Within PW91, Cd₃ZnSe₄ (Cm, no. 8) is found to have a hole effective mass (harmonic mean over directions) of 0.190 m_e. Within PBE, HfSiC2 (P3m1) is found to have a hole effective mass (harmonic mean over directions) of 0.839 m_e. Within PBE, Ge₃Sn (P4̄m2, no. 115) (-1.2% uniaxial strain along [110]) is found to have an electronic density of states near the Fermi level (within about 0.2 eV) of 0.063 states/eV per atom, an E_strain of 0.843 meV atom⁻¹ and a uniaxial stress (tension positive) of -0.778 GPa. Ta₂V₂CN₃ (C2/m, no. 12) (on the lattice of Ta2Nb2CN3) was studied in PBEsol, where its average distance from each atom to its closest neighbor equals 2.159 Å and its average of the 6 shortest interatomic distances from the V site equals 2.187 Å. HfTiSn2O8 (P3m1) (+0.5% uniaxial strain along [0001]) was studied in PBE, where its E_strain equals 0.105 meV atom⁻¹ and its uniaxial stress (tension positive) equals 0.274 GPa. Within PBE, CoNiAl2 (Cmmm) (+0.5% biaxial strain in the (001) plane) is found to have an electronic density of states near the Fermi level (within about 0.2 eV) of 0.643 states/eV per atom, an E_strain of 0.296 meV atom⁻¹ and an average in-plane normal stress (+ tensile, − compressive) of 1.041 GPa. Within r²SCAN, PtGeSeTe (P4/mmm, no. 123) (remark: doubtful) is found to have an electronic density of states near the Fermi level (within about 0.2 eV) of 0.356 states/eV per atom. Within PBEsol, high cristobalite (SiO₂) (at 4.5 GPa) (remark: doubtful) is found to have a hole effective mass (harmonic mean over directions) of 1.524 m_e. Within PBEsol, cubic perovskite PbHfO₃ (at 3 GPa) is found to have a computed minimum vertical band gap of 2.396 eV. Measurements on PbHfO3 (perovskite, Pbam) at ambient pressure find a band gap of 3.4 eV (optical measurement). Hf₂IrAgSn₂ (R3m, no. 160) (+1.6% uniaxial strain along [1-100]) was studied in HSE06@PBE, where its computed energy gap equals 0.9 eV. PbTiO₃ (Amm2, no. 38) (+1.5% biaxial strain in the (001) plane) was studied in PBE, where its lowest optical phonon frequency at Γ (imaginary shown as negative) equals 31.62 cm^-1. Within PBEsol, HfZrO₄ (Pc, no. 7) (+2.25% uniaxial strain along [001]) is found to have a lattice parameter a of 5.103 Å, a b lattice parameter of 5.139 Å, a c-axis lattice parameter of 5.389 Å, a theoretical density of 7.963 g/cm^3, an average distance from each atom to its closest neighbor of 2.070 Å and a minimum first-shell coordination distance d_min of Hf of 2.031 Å. GeSi₁₁ (Cm, no. 8) was studied in GLLB-SC, where its computed minimum vertical band gap equals 1.049 eV. In2AlAs3 (P3m1) (-1.2% uniaxial strain along [11-20]) was studied in B3LYP, where its computed minimum vertical band gap equals 1.258 eV. Within PBE, thortveitite-type Sc₂Si₂O₇ (+3% biaxial strain in the (001) plane) is found to have a mean atomic volume of 12 Å3/atom. As measured, unstrained Sc2Si2O7 (C2/m) has a volume of 11.47 Å³/atom (diffraction). Within PBE, GeSb₂SeTe₃ (Imm2, no. 44) (remark: without LO-TO splitting) is found to have an ω_max(Γ) of 201 cm^-1. InCrBr3 (P21/c) was studied in PET-OMat-S (machine-learned potential), where its mean atomic volume equals 32 Å3/atom. Within r2SCAN+D3(BJ)-ATM, α-V₂O₅ (Pmmn, no. 59) is found to have a static dielectric constant of 17. Experiment gives it a static permittivity of 14. Within PW91, Sc₆GaAlC₂ (P4/mmm, no. 123) (remark: doubtful) is found to have an electronic density of states near the Fermi level (within about 0.2 eV) of 0.182 states/eV per atom. SnSi₃ (P3m1, no. 156) (on the lattice of GeSi3) was studied in GFN1-xTB (tight binding), where its elastic modulus C11 equals 145.9 GPa, its elastic modulus C12 equals 86.83 GPa, its elastic modulus C13 equals 75.04 GPa, its elastic modulus C33 equals 184.9 GPa and its elastic modulus C44 equals -9.08 GPa. GdPd₃B (Pm3̄m, no. 221) was studied in revPBE, where its electronic density of states near the Fermi level (within about 0.2 eV) equals 0.692 states/eV per atom, its near-EF spin polarization equals -2.62 % and its max. atomic spin moment ms equals 7.057 Bohr magnetons. Within PBEsol, L10 TiGa (P4/mmm) (+2.4% biaxial strain in the (001) plane) is found to have a lattice strain perpendicular to the (001) planes of -2.325 %. Within PET-OMAD-S (machine-learned potential), a two-dimensional crystal of Pb₂SSe is found to have a lowest optical phonon frequency at Γ (imaginary shown as negative) of 18.83 cm^-1. AgGa₄ (Ccce, no. 68) was studied in r²SCAN, where its electronic density of states near the Fermi level (within about 0.4 eV) equals 0.328 states/eV per atom. Within r2SCAN+rVV10, TiMo3Se4Te4 (P3m1) is found to have an electronic density of states near the Fermi level (within about 0.4 eV) of 0.292 states/eV per atom. Within GLLB-SC, WMoSe₂Te₂ (P3m1, no. 156) is found to have a hole effective mass (harmonic mean over directions) of 1.054 m_e. Within r²SCAN, PbSrTi₂O₆ (Amm2, no. 38) is found to have a lowest optical phonon frequency at Γ (imaginary shown as negative) of 27.90 cm^-1. Within PBE, a two-dimensional crystal of MoO₃ is found to have a CBM depth below vacuum of 6.8 eV. Within PET-OMAD-S+D3(BJ) (machine-learned potential), ScSbSe₃ (R3m, no. 160) is found to have a B0 of 43 GPa. Within PBE, hcp Ru (P63/mmc) (-3% biaxial strain in the (10-10) plane) is found to have a c-axis lattice parameter of 4.166 Å, a theoretical density of 12.70 g/cm^3, an average distance from each atom to its closest neighbor of 2.601 Å, a minimum first-shell coordination distance d_min of Ru of 2.601 Å, a longest center-to-vertex distance in the Ru coordination polyhedron of 2.743 Å and a lattice strain perpendicular to the (101̄0) planes of 2.120 %. In the lab, unstrained Ru (hcp, P63/mmc) shows a = 2.699, c = 4.273 Å and a density of 12.3 g/cm³ (293 K). Within PBEsol, CdHg₅Te₆ (P1, no. 1) is found to have an electron effective mass of 0.41 m_e. CsKAgSbCl₆ (P4/nmm, no. 129) was studied in PBEsol, where its formation energy per atom equals -1.3 eV atom⁻¹.